compound, symmetry, case, theory, remark, result, experiment
GeSnS2Se2, -, two-dimensional crystal, PBE, -, average distance from each atom to its closest neighbor 2.527 angstrom; thickness between the outermost atoms 3.123 angstrom; unit-cell edge length a 3.666 angstrom; lattice constant b 6.341 angstrom; average nearest-neighbor distance at the 6-coordinate Ge site 2.549 angstrom, -
L11 NiCu, R-3m, -, revPBE, -, calculated energy band gap 0.00 eV, -
CuSn5O6, #99, -, PBE+D3(BJ), -, ρ_calc 6.229 g/cm³; average distance from each atom to its closest neighbor 2.169 angstrom; unit-cell edge length a 3.840 angstrom; cell length c 13.62 angstrom; average nearest-neighbor distance at the 4-coordinate Cu site 1.953 angstrom, -
HfMn4Al8, #139, -, MACE-MPA-0 (machine-learned potential), -, formation energy -0.35 eV/atom, -
ZrSnS2Se2, #156, uniaxial strain ∥ [1-100]: +1%, PET-MAD-S 1.6+D3(BJ) (machine-learned potential), -, energy difference ΔE with respect to the unstrained lattice 0.849 meV per atom; stress along the uniaxial loading direction (positive for tension) 1.105 GPa, -
AgSbSe2, #166, -, r²SCAN, doubtful: it includes the strain energy of another functional's geometry, formation energy -0.20 eV/atom, "AgSbSe2 (Fm-3m): formation enthalpy -91 kJ/mol (298 K, EMF)"
W2Mo2S7Se, -, "two-dimensional crystal, in-plane strain: +0.5%, biaxial", PET-OMat-S (machine-learned potential), -, energy difference ΔE with respect to the unstrained lattice 0.694 meV per atom; mean in-plane stress (σxx + σyy)/2 (negative in compression) 0.748 N/m, -
TaO2F, P42/mmc, at 3 GPa, HSE06@PBE, -, calculated Eg (direct) 4.394 eV, "TaO2F (perovskite-type with empty A site, Pm-3m) at ambient pressure: band gap 4.1 eV (powder, diffuse reflectance)"